Calculations on RhPtZnSn (No. 47) with PET-MAD-S 1.6 (machine-learned potential) yield an atomic volume of 15.5 A^3/atom.

With PBEsol, we obtain for In$_{2}$AlAs$_{3}$ (No. 164) an atomic volume of 21.1 A^3/atom.

Calculations on Al$_{2}$B$_{3}$As$_{3}$Sb$_{2}$ (No. 44) (at p = 4 GPa) with r2SCAN yield an atomic volume of 18.4 A^3/atom.

Experimentally, unstrained WC (P-6m2) has a volume of 10.38 Å³/atom (300 K, diffraction). With PBEsol, we obtain for hexagonal tungsten carbide (No. 187) (under biaxial strain of +1.5% in the (11-20) plane) an atomic volume of 10.5 A^3/atom.

Calculations on NaAlSn$_{2}$O$_{6}$ (No. 146) with r2SCAN yield an atomic volume of 11.2 A^3/atom.

Calculations on Al$_{3}$B$_{2}$As$_{5}$ (No. 44) (under biaxial strain of +3% in the (100) plane) with HSE06 yield an atomic volume of 19.8 A^3/atom.

Experimentally, unstrained AlN (P63mc) has a volume of 10.43 Å³/atom (diffraction). With PET-OMAD-S (machine-learned potential), we obtain for AlN (Fm-3m) (-1.6% uniaxial strain along [111]) an atomic volume of 8.2 A^3/atom.

With r2SCAN, we obtain for ordered Mg$_{0.5}$Cd$_{0.25}$Zn$_{0.25}$Se$_{0.25}$S$_{0.75}$ (No. 8) an atomic volume of 23.4 A^3/atom.

Calculations on WVC$_{2}$ (No. 166) with r2SCAN+SOC yield an atomic volume of 9.7 A^3/atom.

Calculations on BaLaAu$_{2}$As$_{2}$ (No. 164) with PET-OMat-S (machine-learned potential) yield an atomic volume of 26.3 A^3/atom.

With r2SCAN, we obtain for Mg$_{2}$CuInS$_{4}$ (No. 121) an atomic volume of 21.9 A^3/atom.

Calculations on HfMo$_{3}$S$_{6}$Te$_{2}$ (No. 156) with r2SCAN+D3(BJ) yield an atomic volume of 20.5 A^3/atom.

Calculations on CaAu$_{2}$F$_{8}$ (No. 12) with BEEF-vdW yield an atomic volume of 17.4 A^3/atom.

Calculations on Sn$_{2}$HfSiS$_{2}$Se$_{6}$ (No. 8) with r2SCAN+D3(BJ) yield an atomic volume of 24.5 A^3/atom.

Calculations on V$_{8}$NiPd$_{3}$ (No. 12) with SG4 yield an atomic volume of 13.1 A^3/atom.

Calculations on ordered FrTlI$_{1.5}$Br$_{0.5}$ (No. 6) (under uniaxial strain of -1% in the [001] direction) with r2SCAN yield an atomic volume of 50.2 A^3/atom.

With LDA, we obtain for ordered Ga$_{0.5}$Al$_{0.5}$P$_{0.25}$As$_{0.75}$ (No. 160) an atomic volume of 21.6 A^3/atom.

With HSE06, we obtain for Ba$_{4}$LiZn (No. 123) an atomic volume of 48.1 A^3/atom.

With LDA, we obtain for Ni5AuSn6 (R-3) (at 4 GPa) an atomic volume of 16.8 A^3/atom.

Measurements on LaFeO3 (Pnma) find a volume of 12.11 Å³/atom (diffraction). With r2SCAN+rVV10, we obtain for cubic perovskite lanthanum ferrite an atomic volume of 11.6 A^3/atom.

With r2SCAN, we obtain for ordered Sr$_{0.75}$Ca$_{0.25}$RuP (No. 107) an atomic volume of 23.8 A^3/atom.

Calculations on SnCd$_{2}$ZnO$_{4}$ (No. 74) with MACE-MPA-0 (machine-learned potential) yield an atomic volume of 13.9 A^3/atom.

Calculations on ordered In$_{0.5}$Ga$_{0.5}$P$_{0.25}$Sb$_{0.75}$ (No. 8) with r2SCAN+D3(BJ) yield an atomic volume of 29.0 A^3/atom.

Calculations on Hg$_{4}$Cd$_{3}$Se$_{2}$Te$_{5}$ (No. 160) with Stillinger-Weber (force field) yield an atomic volume of 32.1 A^3/atom.